Calculated properties

Crystal & Symmetry & System & Method & Remark & Mean atomic volume [Å³ per atom] & measured \\
\hline
AlGa$_{3}$P$_{2}$Sb$_{2}$ & R3m & under uniaxial strain of -1.2% in the [11$\bar{2}$0] direction & CAM-B3LYP+SOC & - & 24.3 & - \\
MnTiF$_{6}$ (manganese hexafluorotitanate) & Fm$\bar{3}$m & under uniaxial strain of -2% in the [111] direction & PBEsol & - & 15.4 & - \\
CsInS2 & I-4m2 & - & PET-OMAD-S (machine-learned potential) & - & 28.4 & - \\
intermetallic CuAl$_{7}$ & Fm$\bar{3}$m & - & PET-OMat-S (machine-learned potential) & - & 15.7 & - \\
Bi$_{4}$Te$_{4}$SeS & P2/m & - & r2SCAN+D3(BJ) & - & 32.4 & - \\
intermetallic Fe$_{2}$Pd$_{4}$CuPt & Cmmm & at a pressure of 4 GPa & PBEsol & - & 13.4 & - \\
intermetallic Be$_{4}$IrGa & F$\bar{4}$3m & - & PBEsol & - & 9.5 & - \\
calcium aluminum telluride (CaAl$_{2}$Te$_{4}$) & P4/nbm & - & optPBE-vdW & - & 32.4 & - \\
intermetallic WAl$_{2}$ & Cmcm & at a pressure of 1.5 GPa & r2SCAN & - & 14.9 & - \\
titanium molybdenum aluminum carbide (Ti$_{6}$MoAlC$_{4}$) & P$\bar{6}$m2 & - & r2SCAN & - & 12.5 & - \\
ScOBr (scandium oxybromide) & C2/m & - & MACE-MPA-0+D3(BJ) (machine-learned potential) & - & 19.3 & ScOBr (Pmmn): volume = 20.36 Å³/atom (293 K, diffraction) \\
Ga$_{2}$Al$_{2}$GeSb$_{2}$Te & C2 & - & HSE06 & - & 28.0 & - \\
lithium cadmium tin sulfide (Li$_{2}$CdSnS$_{4}$) & I$\bar{4}$2m & - & PET-OMAD-S (machine-learned potential) & - & 22.2 & Li2CdSnS4 (Pmn21): volume = 22.48 Å³/atom (296 K, diffraction) \\
wurtzite GaN & P63mc & - & PBEsol & - & 11.4 & volume = 11.52 Å³/atom (diffraction) \\
LiH (lithium hydride) & R3m & - & TPSSh & - & 7.8 & LiH (Fm-3m): volume = 8.45 Å³/atom (diffraction) \\
AlGaBSb$_{3}$ & C222$_{1}$ & - & r2SCAN & - & 25.0 & - \\
CdSe (cadmium selenide) & R3m & under uniaxial strain of -3% in the [1$\bar{1}$00] direction & PBEsol & - & 27.9 & unstrained CdSe (P63mc): volume = 28.05 Å³/atom (diffraction) \\
CuAu-type copper indium sulfide & - & - & r2SCAN+SOC & - & 21.2 & CuInS2 (I-42d): volume = 21.20 Å³/atom (diffraction) \\
lithium calcium phosphide (LiCaP) & P6$_{3}$/mmc & - & HSE06 & - & 19.2 & - \\
intermetallic AgPdAu$_{6}$ & I4/mmm & - & r2SCAN & - & 17.1 & - \\
lead iridium fluoride (PbIrF$_{6}$) & R$\bar{3}$ & - & HISS & doubtful: it relaxed to a cell whose proportions differ from the given one's by over 8% & 19.1 & - \\
indium aluminum arsenide (In$_{6}$AlAs$_{7}$) & R3m & - & PBEsol & - & 27.4 & - \\
L11 PtAg & R-3m & - & r2SCAN+rVV10 & - & 15.8 & - \\
BaHBrCl & Pm & at 1 GPa & LDA & - & 24.1 & - \\
Hg2Be4S3Se3 & P3m1 & - & PET-MAD-S 1.6 (machine-learned potential) & - & 19.3 & - \\
BeO (beryllium oxide) & Fm$\bar{3}$m & - & AFQMC & - & 6.0 & BeO (P63mc): volume = 6.90 Å³/atom (diffraction) \\
CaZnTa2N2O4 & I-42m & - & MACE-MPA-0+D3(BJ) (machine-learned potential) & - & 11.9 & - \\
Mo3S4SeTe & Cm & at 6 GPa & GFN1-xTB (tight binding) & - & 17.2 & - \\
potassium cadmium indium selenide (KCd$_{2}$InSe$_{4}$) & I$\bar{4}$2m & +2% (001) biaxial strain & MACE-MPA-0 (machine-learned potential) & doubtful: it relaxed to a cell whose proportions differ from the given one's by over 8% & 32.3 & - \\
intermetallic Cu$_{5}$Sn & F$\bar{4}$3m & - & MACE-MPA-0 (machine-learned potential) & - & 14.0 & - \\
VSr$_{3}$AsO$_{8}$ & R3m & - & PBEsol & - & 13.8 & - \\
moganite (silica) & C2/c & - & r2SCAN & - & 12.7 & volume = 12.67 Å³/atom (298 K, diffraction) \\